Computed values

According to r2SCAN+rVV10, Ruddlesden-Popper Ba2ZrO4 has a formation energy of -3.45 eV atom⁻¹.
According to DFT-r2SCAN, Sn2AsTe (R-3m) has an rms Fermi velocity of 8.28 10⁵ m/s, a plasma frequency along the a axis of 6.52 eV, a plasma frequency along the b axis of 6.52 eV and a plasma frequency along the c axis of 5.75 eV.
At the DFT-r2SCAN level, K3TaNb2B6O18 (#7) shows a magnetic moment per atom of 0.00 μ_B/atom.
At the DFT-PBEsol level, MgIrH2 (#123) shows a shear modulus of 64 GPa and a Young modulus of 168 GPa.
According to DFT-r2SCAN, Ni3Ge4 (#12) has a r2SCAN resistivity of a square wire of width 8 nm at 300 K, including any spin-orbit correction of 25.7 uOhm cm, a τ_Drude(300 K) of 10.0 fs, a r2SCAN Ziman electron-phonon resistivity at 77 K, SOC-corrected where applicable of 3.67 uOhm cm, a r2SCAN plasma frequency of 4.63 eV, a (1/ρ)(dρ/dT) of the phonon-limited resistivity at 300 K in r2SCAN with any SOC correction of 0.361 % per K and a ρ_max/ρ_min over directions (r2SCAN, SOC-corrected where applicable) of 2.73.
According to G₀W₀@r2SCAN, Hg3Cd3In (I4mm) (start: r²SCAN) has a hot-electron lifetime at 2 eV (G0W0) of 15.4 fs, a G0W0 electron inelastic mean free path at 2 eV of 21.9 nm, a τh at 2 eV (G₀W₀) of 13.4 fs, a hole IMFP at 2 eV (G0W0) of 15.2 nm and a G0W0 electron inelastic mean free path at 5 eV of 3.6 nm.
At the r2SCAN+rVV10 level, Ba3BeTe2S3 (P63/mcm) shows a mean atomic volume of 29.9 Å^3/atom.
According to DFT-r2SCAN, the Ba4HfTi3O12(112) surface (#107) has a surface energy γ of 1.12 J m-2.
According to r2SCAN+rVV10, Tl2ReTcS4 (P1) has a calculated smallest direct gap of 0.97 eV.
At the DFT-r2SCAN level, Y2TeO6 (P321) shows a formation energy of -2.78 eV atom⁻¹.
At the DFT-r2SCAN level, the Ta2W3Si10(11-2) surface (#12) shows a WF of 4.33 eV.
According to DFT-HSE06, MgPd3O6 (#65) has a calculated smallest direct gap of 1.34 eV.
According to DFT-r2SCAN, TaNbN2 (P-6m2) has a D_calc of 11.79 g/cm3, an E_coh of 7.27 eV atom⁻¹ and a Fermi-level density of states of 0.165 per eV per atom.
At the r2SCAN+rVV10 level, Rb4Pd (#59) shows a formation energy of 0.07 eV atom⁻¹.
According to r2SCAN+U, Ni2Al2Ge2O9 (P-3c1) has a formation energy of -2.19 eV atom⁻¹.
At the DFT-r2SCAN level, BeGeS2Cl2 (#88) shows a bulk elastic modulus of 20 GPa.
At the r2SCAN+rVV10 level, the (010) surface of BaTiTeO6 (Pmc21) shows a surface energy γ of 1.00 J m-2.
According to DFT-r2SCAN, HfTe (#187) has a mean atomic volume of 23.4 Å^3/atom.
At the r2SCAN+rVV10 level, Nd3Th (#221) shows a D_calc of 8.18 g/cm3, a signed distance to the hull of all other phases (positive above) of 57 meV per atom and a Fermi-level density of states of 1.33 per eV per atom.
In the lab, CuZn2(AsO4)2 (P-1) shows a volume of 12.06 Å³/atom (diffraction). At the r2SCAN+U level, stranskiite (CuZn2(AsO4)2) shows a mean atomic volume of 12.0 Å^3/atom.
According to DFT-r2SCAN, Y3Ta3NiOsIr4Sb6 (#25) has a D_calc of 11.17 g/cm3, a signed distance to the hull of all other phases (positive above) of 26 meV per atom and an E_coh of 5.95 eV atom⁻¹.
At the r2SCAN+rVV10 level, the ordered SbTe0.5S2.5(100) surface (#63) shows a surface energy γ of 0.12 J m-2.
According to DFT-r2SCAN, TlGeTe2 (P21/c) has a formation energy of -0.20 eV atom⁻¹.
At the r2SCAN+rVV10 level, MnTaTe (#216) shows a calculated smallest direct gap of 0.97 eV.
At the r2SCAN+U level, FeGaF6 (R-3) shows a bulk elastic modulus of 34 GPa.
According to a learned potential, harmonic, on a structure that the potential relaxed and DFT didn't, HgZnGeS4 (#82) has a lowest zone-center optical phonon frequency (MLIP, imaginary shown as negative) of 61 cm^-1, a maximum phonon frequency at Γ from a machine-learned interatomic potential (no NAC) of 395 cm^-1, a lowest cell-doubling zone-boundary phonon frequency (MLIP, imaginary modes shown as negative) of 36 cm^-1, an imaginary soft-mode frequency from an ML potential (most negative value, 0 if none) of 0 cm^-1, a highest phonon wavenumber calculated with a machine-learning force field of 422 cm^-1 and an average phonon frequency from a machine-learning interatomic potential of 214 cm^-1.
At the DFT-r2SCAN level, ZnFe2S3 (#36) shows a D_calc of 3.90 g/cm3, a signed distance to the hull of all other phases (positive above) of 58 meV per atom and an E_coh of 3.91 eV atom⁻¹.
At the r2SCANh level, LiMg4ReC4 (#59) shows a magnetic moment per atom of 0.00 μ_B/atom.
According to r2SCAN+rVV10, La3BiTe2 (P-3m1) has a calculated Eg of 0.00 eV.
As measured, Cs2CdI4 (P21/m) has a volume of 48.51 Å³/atom (diffraction). According to r2SCAN+rVV10, alpha-Cs2CdI4 has a mean atomic volume of 47.4 Å^3/atom.
At the DFT-PBEsol level, YSc2P2S (#71) shows a shear modulus of 68 GPa and a Young modulus of 165 GPa.
At the DD-r2SCANH with spin-orbit coupling level, K3TlZn2Si2Te8 (#16) shows a calculated Eg of 2.08 eV.